Calculated properties

Within r2SCAN+U+rVV10, LiCoWCl6 in P321 is found to have a volume per atom of 20.9 Å³ per atom.

Within PBEsol+DMFT at 600 K, MgCr2S4 in Fd-3m (double counting: following, kelvin: 600) is found to have a magnetic-ion character at the poorer band edge in DMFT, set to 0 if gapless or if a wide band determines the gap of 56 %.

Within G0W0@r2SCAN, before the exciton, Mg2IrH5 in Cmcm is found to have a calculated E_g (G0W0, no excitonic correction) of 1.58 eV.

LuFe2CP in Cmcm was studied in r2SCAN meta-GGA, where its net magnetization equals 0.00 μB/atom.

cubic ScPd2Sb (scandium palladium antimonide) in Fm-3m was studied in r2SCAN+rVV10, where its net magnetization equals 0.00 μB/atom.

γ-AgI was studied in r2SCAN+rVV10, where its crystal density equals 5.63 g/cm3, its energy relative to competing phases equals 22 meV/atom and its cohesive energy per atom equals 2.56 eV atom⁻¹. When AgI (F-43m) is measured, the density is 5.683 g/cm³ (miersite (α), 303 K). When AgI (phase not stated) is measured, the cohesive energy is 108.3 kcal/mol (experimental atomization energy per formula unit).

stolzite (WPbO4) was studied in r2SCAN meta-GGA, where its volume per atom equals 15.1 Å³ per atom. When WPbO4 (I41/a) is measured, the volume is 14.81 Å³/atom (290 K, diffraction).

CaTiF6 in Fm-3m was studied in DFT (PBE), where its crystal density equals 2.33 g/cm3, its energy relative to competing phases equals -64 meV/atom and its cohesive energy per atom equals 5.42 eV atom⁻¹.

Within r2SCAN+rVV10, NdPt2B2C in I4/mmm (remark: 4f moments left out) is found to have a net magnetization of 0.00 μB/atom.

Within r2SCAN+D4, monoclinic La3Te2I5 in P2_1/m is found to have a net magnetization of 0.00 μB/atom.

Within the RPA on formation and cohesion (on PBEsol's orbitals), β-Ni3Sb in Fm-3m is found to have a formation energy in the random phase approximation of -0.10 eV atom⁻¹. As measured, Ni3Sb (δ, Pmmn) has a formation enthalpy of -75.3 kJ/mol.

triclinic Al2CrV2O11 (aluminum chromium vanadium oxide) in P1 was studied in r2SCAN meta-GGA, where its crystal density equals 2.84 g/cm3, its energy relative to competing phases equals 53 meV/atom and its cohesive energy per atom equals 5.71 eV atom⁻¹.

tetragonal CrMnSbO6 in P-42_1m was studied in r2SCAN meta-GGA, where its crystal density equals 5.84 g/cm3, its energy relative to competing phases equals 19 meV/atom, its cohesive energy per atom equals 4.88 eV atom⁻¹ and its D(E_F) equals 0.08 per eV per atom.

Within HSEsol, rock-salt CdS in Fm-3m is found to have a net magnetization of 0.00 μB/atom.

monoclinic Mn8CoGa intermetallic in Pc was studied in r2SCAN meta-GGA, where its crystal density equals 6.73 g/cm3, its cohesive energy per atom equals 3.43 eV atom⁻¹ and its D(E_F) equals 0.61 per eV per atom.

hexagonal CeAu4Bi intermetallic in P6_3mc was studied in r2SCAN meta-GGA, where its volume per atom equals 22.0 Å³ per atom.

monoclinic CdFeF4 (cadmium iron fluoride) in P2/c was studied in r2SCAN+U, where its crystal density equals 5.40 g/cm3.

rhombohedral Ca2Hf3O8 (calcium hafnium oxide) in R-3m was studied in HSE06 hybrid DFT, where its calculated E_gap equals 5.77 eV.

Within r2SCAN meta-GGA, cubic Zr2CoOs intermetallic in Fm-3m is found to have a largest local moment of 1.57 μ_B, a spontaneous magnetization of 0.19 T, a modulus of the electron spin polarization P(E_F) of 60 % and an energy change from FM to the most stable non-FM ordering of 44 meV per magnetic atom.

tetragonal PbHg3Te4 (lead mercury telluride) in I-42m was studied in HSE06 hybrid DFT, where its calculated direct band gap equals 1.46 eV.

Within r2SCAN+U, orthorhombic MgFeCl4 (magnesium iron chloride) in Fdd2 is found to have a volume per atom of 21.4 Å³ per atom.

brownmillerite FeCoCa2O5 in Pnma was studied in r2SCAN+U, where its calculated E_gap equals 1.48 eV.

orthorhombic NaAuF4 (sodium gold fluoride) in Pcca was studied in r2SCAN meta-GGA, where its formation energy from the elements equals -1.85 eV atom⁻¹.

Within DFT (PBE), CsCl-type RhSm is found to have a formation energy from the elements of -0.69 eV atom⁻¹.

Heusler AlNbCo2 in Fm-3m was studied in DFT-LDA, where its crystal density equals 7.94 g/cm3 and its D(E_F) equals 0.71 per eV per atom.

Within r2SCAN+rVV10, Rb2KMnCl5 in P4/mmm is found to have a formation energy from the elements of -2.10 eV atom⁻¹.

GdLuAu2Si2 in P-6m2 was studied in r2SCAN meta-GGA, where its shear modulus equals 62 GPa and its Young modulus equals 155 GPa.

KNaS in Pnma was studied in HSEsol, where its formation energy from the elements equals -1.19 eV atom⁻¹.

ZrB in Cmcm was studied in r2SCAN meta-GGA, where its shear modulus equals 130 GPa and its Young modulus equals 312 GPa.

orthorhombic MoIrSi (molybdenum iridium silicide) in Pnma was studied in r2SCAN meta-GGA, where its shear modulus equals 136.2 GPa and its Young modulus equals 351 GPa.

orthorhombic Pb2ZnF6 (lead zinc fluoride) in Cmce was studied in HSE06 hybrid DFT, where its calculated E_gap equals 6.03 eV.

Within HSE06 hybrid DFT, monoclinic Mg5Ir2O11B2 in C2/m is found to have a calculated direct band gap of 2.34 eV.